First-principles data

IrCuAl [#216]; LDA (remark: without LO-TO splitting); highest Γ-point phonon frequency 295 cm^-1
K2Mg2SbBi [#99]; PBE (remark: without LO-TO splitting); highest Γ-point phonon frequency 250 cm^-1
hcp lithium metal; PBE+D3 (remark: without LO-TO splitting); highest Γ-point phonon frequency 345 cm^-1
ordered Sn0.5Si0.5C [#186]; PET-OMat-S (machine-learned potential) (remark: without LO-TO splitting); highest Γ-point phonon frequency 860 cm^-1
MgCdAl4O8 [#216]; MACE-MPA-0 (machine-learned potential) (remark: without LO-TO splitting); highest Γ-point phonon frequency 791 cm^-1
PbZnS2 [#160]; PET-MAD-S 1.6 (machine-learned potential) (remark: without LO-TO splitting); highest Γ-point phonon frequency 305 cm^-1
boron nitride (BN) [#187], +1% axial strain in the [11-20] direction; GFN1-xTB (tight binding) (remark: without LO-TO splitting); highest Γ-point phonon frequency 1242 cm^-1 [experiment: unstrained BN (hexagonal, P63/mmc): highest zone-centre phonon 1370 cm⁻¹ (Lorentz oscillator parameters from literature infrared data)]
Ta2NbVO10 [#25]; PBEsol (remark: without LO-TO splitting); highest Γ-point phonon frequency 894 cm^-1
ThO2 [Fm-3m]; r2SCAN+D3(BJ)-ATM (remark: without LO-TO splitting); highest Γ-point phonon frequency 454 cm^-1 [experiment: highest zone-centre phonon 466 cm⁻¹ (by Raman spectroscopy, on a single crystal)]
MgMn2Se4 [#227]; SevenNet-0 (machine-learned potential) (remark: without LO-TO splitting); highest Γ-point phonon frequency 246 cm^-1
rock-salt titanium monocarbide, at a pressure of 9 GPa; PBEsol (remark: without LO-TO splitting); highest Γ-point phonon frequency 573 cm^-1
hcp ruthenium metal, (10-10) in-plane biaxial strain of -0.8%; PW91 (remark: without LO-TO splitting); highest Γ-point phonon frequency 269 cm^-1
yttrium niobate (YNbO4) [#44]; SevenNet-l3i5 (machine-learned potential) (remark: without LO-TO splitting); highest Γ-point phonon frequency 854 cm^-1 [experiment: YNbO4 (M fergusonite (monoclinic), C2/c): highest zone-centre phonon 815 cm⁻¹ (powder, Raman-active modes only, Raman spectroscopy)]
TaNbSi [#156]; PBE (remark: without LO-TO splitting); highest Γ-point phonon frequency 414 cm^-1
WC-type molybdenum phosphide, (10-10) in-plane biaxial strain of +2%; PBE (remark: without LO-TO splitting); highest Γ-point phonon frequency 381 cm^-1 [experiment: unstrained MoP (P-6m2): highest zone-centre phonon 409 cm⁻¹ (single crystal, Raman at room temperature)]
cubic STO [#221], uniaxially strained by +1.5% along [111], zero transverse strain; rev-vdW-DF2 (remark: without LO-TO splitting); highest Γ-point phonon frequency 500 cm^-1 [experiment: unstrained SrTiO3 (cubic perovskite, Pm-3m): highest zone-centre phonon 546.1 cm⁻¹ (single crystal, 300 K, FTIR reflectivity)]